MACE-MPA-0 (machine-learned potential) predicts that antiperovskite Mn<sub>3</sub>PtN (space group Pm-3m, #221) (remark: not the ground state; without LO-TO splitting) has an ω<sub>max</sub>(Γ) of 575 cm⁻¹.

r2SCAN gives Ba<sub>3</sub>Fe<sub>2</sub>PbO<sub>9</sub> (space group P-3m1, #164) (remark: not the ground state; without LO-TO splitting) an ω<sub>max</sub>(Γ) of 631 cm⁻¹.

LDA gives ordered ScSb<sub>0.5</sub>As<sub>0.5</sub> (space group R-3m, #166) (remark: without LO-TO splitting) an ω<sub>max</sub>(Γ) of 262 cm⁻¹.

PET-OMAD-S (machine-learned potential) gives FeB-type HfB (space group Pnma) (remark: without LO-TO splitting) an ω<sub>max</sub>(Γ) of 642 cm⁻¹.

PBEsol gives PdAu<sub>2</sub>Zn<sub>2</sub> (space group R-3m, #166) ((0001)-plane biaxial strain: -1.5%, cell clamped out of plane) (remark: without LO-TO splitting) an ω<sub>max</sub>(Γ) of 205 cm⁻¹.

rVV10 predicts that NbZnI<sub>4</sub> (space group C2/m, #12) (cell parameters taken from NbCdI<sub>4</sub>) (remark: without LO-TO splitting) has an ω<sub>max</sub>(Γ) of 196 cm⁻¹.

PET-MAD-S 1.6 (machine-learned potential) predicts that Y<sub>2</sub>ScGaN<sub>4</sub> (space group Pmmm, #47) (cell parameters taken from Y<sub>2</sub>ScInN<sub>4</sub>) (remark: without LO-TO splitting) has an ω<sub>max</sub>(Γ) of 605 cm⁻¹.

PET-OMat-S+D3(BJ) (machine-learned potential) gives CaMg<sub>2</sub>NP (space group P4/mmm, #123) (remark: without LO-TO splitting) an ω<sub>max</sub>(Γ) of 581 cm⁻¹.

PBEsol predicts that NiCuIn4 (space group P4/mmm) (on the lattice of NiAuIn4) (remark: without LO-TO splitting) has an ω<sub>max</sub>(Γ) of 168 cm⁻¹.

PBEsol predicts that Hf4SnPbAs6 (space group I-42m) (remark: without LO-TO splitting) has an ω<sub>max</sub>(Γ) of 239 cm⁻¹.

r2SCAN+D3(BJ) predicts that CaBi<sub>2</sub>ZrO<sub>6</sub> (space group R3, #146) (remark: without LO-TO splitting) has an ω<sub>max</sub>(Γ) of 652 cm⁻¹.

MACE-MPA-0 (machine-learned potential) predicts that Ge<sub>4</sub>CuSSe<sub>4</sub> (space group R3m, #160) (remark: without LO-TO splitting) has an ω<sub>max</sub>(Γ) of 251 cm⁻¹.

rVV10 predicts that SbScSe2Te (space group Cm) (remark: without LO-TO splitting) has an ω<sub>max</sub>(Γ) of 238 cm⁻¹.

CAM-B3LYP gives LaVO<sub>4</sub> (space group I4<sub>1</sub>/a, #88) (remark: without LO-TO splitting) an ω<sub>max</sub>(Γ) of 893 cm⁻¹. Experiment gives LaVO4 (P21/c) a highest zone-centre phonon of 882 cm⁻¹ (single crystal, polarized Raman).

HSE06 gives Pb<sub>2</sub>In<sub>2</sub>O<sub>5</sub> (space group P4/mmm, #123) (cell parameters taken from Ba<sub>2</sub>In<sub>2</sub>O<sub>5</sub>) (remark: without LO-TO splitting) an ω<sub>max</sub>(Γ) of 664 cm⁻¹.

HSE06 gives Sr<sub>2</sub>Mg<sub>2</sub>HfScAu<sub>4</sub> (space group C222, #21) (remark: without LO-TO splitting) an ω<sub>max</sub>(Γ) of 273 cm⁻¹.

PBEsol predicts that CaTiN<sub>2</sub> (space group P4/nmm, #129) (cell parameters taken from CaHfN<sub>2</sub>) (remark: without LO-TO splitting) has an ω<sub>max</sub>(Γ) of 717 cm⁻¹.

HSE06 gives Cu<sub>3</sub>Sc<sub>3</sub>SiSe<sub>8</sub> (space group P-4, #81) ((001)-plane biaxial strain: -3.6%, cell clamped out of plane) (remark: without LO-TO splitting) an ω<sub>max</sub>(Γ) of 439 cm⁻¹.

BEEF-vdW gives LuAsTe (space group P4/nmm) (remark: without LO-TO splitting) an ω<sub>max</sub>(Γ) of 154 cm⁻¹.

PET-OMat-S+D3(BJ) (machine-learned potential) gives Au<sub>2</sub>N<sub>2</sub>C<sub>2</sub>SO (space group Pm, #6) ((001)-plane biaxial strain: +1%) (remark: without LO-TO splitting) an ω<sub>max</sub>(Γ) of 2231 cm⁻¹.

HSE06 predicts that hexagonal HfB<sub>2</sub> (remark: without LO-TO splitting) has an ω<sub>max</sub>(Γ) of 830 cm⁻¹.

PBEsol predicts that MnGaSi (space group I4/mmm, #139) ((001)-plane biaxial strain: -1%) (remark: without LO-TO splitting) has an ω<sub>max</sub>(Γ) of 468 cm⁻¹.

r2SCAN+rVV10 predicts that 1T-NiTe<sub>2</sub> (space group P-3m1, #164) (remark: without LO-TO splitting) has an ω<sub>max</sub>(Γ) of 227 cm⁻¹.

PBEsol gives Ti6PtTe2 (space group P-62m) (remark: without LO-TO splitting) an ω<sub>max</sub>(Γ) of 308 cm⁻¹.

LDA predicts that PtAu (space group R-3m) (remark: without LO-TO splitting) has an ω<sub>max</sub>(Γ) of 181 cm⁻¹.

PET-OMat-S (machine-learned potential) predicts that β-WB (uniaxially strained by +2.4% along [010], zero transverse strain) (remark: without LO-TO splitting) has an ω<sub>max</sub>(Γ) of 617 cm⁻¹.

PET-OMat-S (machine-learned potential) predicts that IrNi2GaB (space group P4/mmm) (remark: without LO-TO splitting) has an ω<sub>max</sub>(Γ) of 712 cm⁻¹.

r2SCAN predicts that La<sub>2</sub>In<sub>2</sub>TeSe<sub>3</sub> (space group Pm, #6) (remark: without LO-TO splitting) has an ω<sub>max</sub>(Γ) of 184 cm⁻¹.

r2SCAN predicts that ordered Sn<sub>0.2</sub>Ge<sub>0.8</sub> (space group R3m, #160) (under 1.5 GPa pressure) (remark: without LO-TO splitting) has an ω<sub>max</sub>(Γ) of 289 cm⁻¹.

PBEsol predicts that FrLiHgTeSe (space group C222<sub>1</sub>, #20) (remark: without LO-TO splitting) has an ω<sub>max</sub>(Γ) of 285 cm⁻¹.

HSE06 predicts that La<sub>2</sub>AuAl<sub>7</sub> (space group P4mm, #99) (remark: without LO-TO splitting) has an ω<sub>max</sub>(Γ) of 398 cm⁻¹.

PET-OMAD-S+D3(BJ) (machine-learned potential) gives SiBiTe<sub>3</sub> (space group P-31m, #162) (remark: without LO-TO splitting) an ω<sub>max</sub>(Γ) of 482 cm⁻¹.